C5H6N2OS (P21/c): calculated and measured properties

Volume: calculated: r2SCAN+rVV10 9.89 Å³/atom | lab: 9.97 Å³/atom (90 K, diffraction); 9.91 Å³/atom (10 K, diffraction); 10.56 Å³/atom (295 K, diffraction)